First-principles data

r2SCAN run on tetragonal Rb2CdF2Cl2 (I4/mmm, no. 139), (100) slab, 6.9 Å thin film finished: ionization energy = 6.16 eV
r²SCAN+SOC run on trigonal InGa2AlP4 (P3m1, no. 156), Sn at the In position, 1 of 4 replaced finished: theoretical widest gap near the Fermi level = 1.321 eV, theoretical gap between filled and empty levels = 0.000 eV
DSH run on rhombohedral K5CuSb2 (R-3m, no. 166) finished: theoretical widest gap near the Fermi level = 1.882 eV, theoretical gap between filled and empty levels = 1.882 eV
PET-OMAD-S (machine-learned potential) run on BaCu2Te2 (Pnma), (010) surface, 4.4 Å film finished: surface energy = 0.40 J/m2
r2SCAN run on trigonal Ca2MgAg3 (P-3m1, no. 164) finished: formation energy = -0.24 eV/atom
r2SCAN run on orthorhombic Fe2Pd6Au (Fmmm, no. 69) finished: density of states within about 0.2 eV of the Fermi level = 0.603 states/eV per atom, spin polarisation near the Fermi level = -55.38 %, largest spin moment on one atom = 3.479 μB
PBEsol run on NaLi2Au3C6 (R32) finished: volume = 17.2 Å³/atom
HSE06 run on Co3Al4 (R3m), (11-20) surface, 4.1 Å film (remark: doubtful) finished: work function = 4.25 eV
r2SCAN run on HfNi2Si2 (I4/mmm), Al substituting for Ni, 1 in 10 finished: lattice constant a = 3.709 Å, lattice constant c = 9.828 Å, mean distance from the doped site to its 4 nearest neighbours = 2.405 Å, change in volume per atom = 1.308 %
RS-DDH run on tetragonal BaHfN2 (P4/nmm, no. 129) finished: theoretical widest gap near the Fermi level = 2.366 eV, theoretical gap between filled and empty levels = 2.366 eV; vs experiment: band gap = 2.17 eV (polycrystal, optical absorption edge)
PBEsol run on monoclinic Ta6Nb5 (C2/m, no. 12), neutral missing Ta atom (site 3 of 3), 33-atom supercell finished: density of states within about 0.4 eV of the Fermi level = 1.300 states/eV per atom
r²SCAN+rVV10 run on orthorhombic Ni3Al2 (Fdd2, no. 43), (100) slab, 6.3 Å thin film (remark: doubtful: the cells may differ in a second way, such as a distortion that only some of them made, so their differences needn't come from the stated change) finished: surface energy = 2.29 J/m2
BEEF-vdW run on monoclinic Ga2I3 (P2_1/c, no. 14), (100) slab, 12.8 Å thin film finished: theoretical band gap = 2.13 eV
revM11 run on rhombohedral RbK2Cu3As2 (R-3m, no. 166) finished: theoretical widest gap near the Fermi level = 6.496 eV, theoretical gap between filled and empty levels = 6.496 eV
PBEsol run on monoclinic Ba3TcO6 (C2/m, no. 12) finished: density of states within about 0.2 eV of the Fermi level = 0.619 states/eV per atom
HSE06 run on monoclinic Ga3BNP3 (Cm, no. 8) finished: theoretical band gap = 1.26 eV
PBEsol run on hexagonal CaAuSb (P6_3mc, no. 186) (remark: without LO-TO splitting) finished: highest zone-center phonon frequency = 218 cm-1
r²SCAN+D3(BJ)-ATM run on Y2OS2 (P21/c), Br substituting for S (5-fold site), 1 in 16 finished: net spin moment of the cell = 0.922 μB, largest spin moment on one atom = 0.053 μB
PBEsol run on orthorhombic RhCo6Pd (Amm2, no. 38) finished: lattice constant a = 4.055 Å, lattice constant b = 5.098 Å, lattice constant c = 8.843 Å, density = 10.23 g/cm³, mean distance to the nearest neighbour = 2.459 Å, mean distance from Rh to its 12 nearest neighbours = 2.548 Å
PBEsol run on monoclinic CdSnO3 (P2_1/m, no. 11), In at the Sn position, 1 of 6 replaced finished: net spin moment of the cell = 1 μB, largest spin moment on one atom = 0.172 μB
HSE06 run on monoclinic HfGe3O8 (P2/m, no. 10), neutral missing O atom (site 4 of 4), supercell size: 48 atoms, reference: pure elements (remark: doubtful: it includes the strain energy of another functional's geometry) finished: formation energy = 5.65 eV
PBEsol+D3 run on matlockite-type BaFI (P4/nmm), (100) surface, 6.9 Å film finished: theoretical smallest direct gap = 3.772 eV
PBEsol run on rhombohedral Zr2MoFe3 (R-3m, no. 166), Hf at the Zr position, 1 of 12 replaced (remark: doubtful: it relaxed to a cell whose proportions differ from the given one's by over 8%) finished: substitution energy = -0.11 eV
HSE06 run on orthorhombic BaZn5 (Cmcm, no. 63), Cd at the Zn position (site 2 of 3), 1 of 20 replaced (remark: doubtful: it includes the strain energy of another functional's geometry) finished: substitution energy = 0.15 eV
r²SCAN+SOC run on Ta3Mo3S5NSe6, sheet, pair arrangement: intermediate (remark: doubtful) finished: work function = 5.90 eV
r²SCAN+D3(BJ) run on PtTa2S6 (C2/m), sheet, 2 layers finished: density of states within about 0.2 eV of the Fermi level = 0.110 states/eV per atom
PBEsol run on tetragonal ZrMo2Ga4 (I4/mmm, no. 139) finished: formation energy = -0.34 eV/atom
PBEsol run on full-Heusler CsK2Sb, (110) slab, 6.0 Å thin film finished: electron affinity = 1.79 eV; vs experiment: CsK2Sb (Fm-3m): electron affinity = 1.1 eV
PBEsol run on tetragonal CaSiN2 (I-42d, no. 122) finished: elastic constant C13 = 109.4 GPa, elastic constant C33 = 133.4 GPa, elastic constant C44 = 110.4 GPa, Poisson's ratio (Hill average) = 0.270, longitudinal speed of sound in a polycrystal = 8.561 km/s, transverse speed of sound in a polycrystal = 4.809 km/s
MVS run on CsAlSe2 (C2/c), (001) surface, 22.2 Å film finished: theoretical smallest direct gap = 3.766 eV
r²SCAN+SOC run on monoclinic Pb2SnS2Se (Pm, no. 6), P at the S position (site 4 of 4), 1 of 8 replaced finished: substitution energy = 1.54 eV
PBEsol run on orthorhombic Ti2RuCoSi2 (Pmn2_1, no. 31) finished: volume = 13.5 Å³/atom